First-principles data

When Pb2ScNbO6 (Amm2) is calculated with PBE, the theoretical minimum direct band gap is 2.681 eV. Experimentally, Pb2ScNbO6 (alloy, Pm-3m) has a band gap of 3.2 eV (optical absorption edge).